Simulation summary

r²SCAN+rVV10 predicts that orthorhombic KCN (No. 59) (remark: in the model cell's axes, which needn't be the real crystal's) has an elastic stiffness constant C11 of 29.6 GPa, an elastic stiffness constant C12 of 3.3 GPa, an elastic stiffness constant C13 of 23.4 GPa, an elastic stiffness constant C33 of 43.6 GPa, an elastic stiffness constant C44 of 3.4 GPa and an elastic stiffness constant C66 of 4.1 GPa.
BLYP gives spinel FeV2O4 a V/N of 11.0 Å^3/atom. Measurements on it find a volume of 10.79 Å³/atom (diffraction).
MS2 predicts that NiCr2O4 (Fd-3m) has an incompressibility of 185 GPa. Measurements on NiCr2O4 (I41/amd) find a bulk modulus of 183 GPa (powder, 300 K, synchrotron XRD in helium-loaded diamond-anvil cell).
PBE gives Ba3InS4Cl (No. 140) a V/N of 28.8 Å^3/atom. When it is measured, the volume is 27.93 Å³/atom (296 K, diffraction).
HSE06 gives Ba2ZrS4 (I4/mmm) (on the r2SCAN+rVV10 structure) a theoretical Eg of 1.36 eV.
PBE predicts that corundum-type V2O3 has a local spin moment on V of 1.14 Bohr magnetons. As measured, it has an ordered moment of 1.2 μB (for V).
r²SCANh predicts that B2 LaMg has an E_form of -0.15 eV atom⁻¹. As measured, LaMg (Pm-3m) has a formation enthalpy of -5.7 kcal/mol (298 K).
vdW-DF3-opt2 gives AlB2-type TaB2 (P6/mmm) an orientation-averaged shear modulus G of 198 GPa, an aggregate Young's modulus of 491 GPa, a ν_iso of 0.237, an elastic stiffness constant C11 of 604 GPa, an elastic stiffness constant C12 of 143 GPa and an elastic stiffness constant C13 of 217 GPa. Experimentally, it has a shear modulus of 228 GPa (powder) and a Young's modulus of 551 GPa.
r²SCAN+rVV10 gives CsErZnTe3 (No. 63) a lattice parameter a of 4.353 Å, a b of 16.746 Å and a cell length c of 11.537 Å. Measurements on it find a = 4.36, b = 16.706, c = 11.534 Å (153 K, diffraction, on the paper's own axes).
HSE06 gives Pb4V2O4(Se2O5)(SeO3)4 (Fdd2) a lattice parameter a of 12.468 Å, a b of 25.670 Å and a cell length c of 13.298 Å. Measurements on Pb4V2O4(Se2O5)(SeO3)4 (Fdd2) find a = 12.215, b = 25.029, c = 13.015 Å (296 K, diffraction, on the paper's own axes).
PET-MAD (a learned potential that was trained on r²SCAN), at its own relaxed structure and not DFT's predicts that Mn5Si3-type Zr5Si3 has an E_form of -0.88 eV atom⁻¹. Experimentally, Zr5Si3 (P63/mcm) has a formation enthalpy of -613 kJ/mol, or -0.794 eV/atom.
r²SCAN0 predicts that CaTa4O11 (No. 182) (remark: of the electrons alone, at long wavelengths) has an optical index n of 2.04 and an optical birefringence of 0.0506.